Computed values

Formula	Space group	System	Theory	Result	experimental value
manganese(II) selenide	R-3m	at 6 GPa	BLYP	volume 19.2 Å³/atom	MnSe (P63mc) at ambient pressure: volume 24.70 Å³/atom (diffraction)
silicon dioxide	I41/amd	-	AM05	volume 8.7 Å³/atom	SiO2 (P3221): volume 12.55 Å³/atom (diffraction)
AsIn3P2	Imm2	-	r2SCAN	energy of formation -0.38 eV/atom	-
AsCdHgI	R3m	+2.25% biaxial strain in the (11-20) plane, other dimensions held	PBEsol	energy relative to the unstrained cell 6.327 meV/atom; mean in-plane stress, positive in tension 1.272 GPa	-